According to r2SCAN+D3(BJ), tetragonal SnZnO2 [P4mm, #99] has a calculated band-gap energy of 1.70 eV.
At the r²SCAN level, wurtzite AlN [P63mc] (on the lattice of GaN) shows a calculated band-gap energy of 4.23 eV. As measured, unstrained AlN (2H, P63mc) has a band gap of 6.2 eV (300 K).
At the LDA level, rhombohedral GaAlO3 [R3c, #161] (uniaxial strain ε = +1% along [0001]) shows a calculated band-gap energy of 4.12 eV. As measured, GaAlO3 (alloy, R-3c) has a band gap of 6.45 eV (film, XPS energy-loss onset).
According to PBE+D3(BJ), trigonal Mo2S3Se [P-3m1, #164] ((0001) biaxial strain, ε = +3%) has a calculated band-gap energy of 0.38 eV. When Mo2S3Se (alloy, P63/mmc) is measured, the optical gap is 1.79 eV (1 layer, photoluminescence).